| Formula | Space group | Case | Method | Remark | Average volume per atom [A^3/atom] | lab value |
|---|---|---|---|---|---|---|
| L12 TiRh$_3$ | - | - | LAK | - | 14.6 | volume 13.96 Å³/atom (diffraction) |
| B2 ScRu | Pm$\bar{3}$m | +1% equibiaxial strain in (001) | PBEsol | - | 16.1 | unstrained ScRu (Pm-3m): volume 16.43 Å³/atom (diffraction) |
| In3P2N | I-4m2 | - | LDA | - | 21.0 | - |
| La2C | R-3m | - | PBEsol | - | 26.6 | - |
| BaSrF4 | P4/mmm | - | PBEsol | - | 17.6 | - |
| hcp Y | P63/mmc | at 4.5 GPa | MEAM (force field) | - | 30.5 | Y (P63/mmc) at ambient pressure: volume 33.79 Å³/atom (diffraction) |
| HfMoSi | P3m1 | - | PET-OMAD-S (machine-learned potential) | - | 17.4 | - |
| CdIn$_2$ | Fm$\bar{3}$m | - | r2SCAN | - | 27.0 | - |
| half-Heusler LiZnAs | - | -2% equibiaxial strain in (001) | PBEsol | - | 16.5 | - |
| CsCl-type MgAg | - | +1.5% equibiaxial strain in (001) | PBE+D3(BJ) | doubtful: the k-mesh, or the interpolation on it, may be too coarse | 17.6 | unstrained MgAg (Pm-3m): volume 18.00 Å³/atom (diffraction) |
| TiLi$_2$Al | Fm$\bar{3}$m | - | MACE-MPA-0 (machine-learned potential) | - | 14.6 | - |
| B$_2$NP | P$\bar{4}$m2 | -1% uniaxial deformation along [001] | PBEsol | - | 8.6 | - |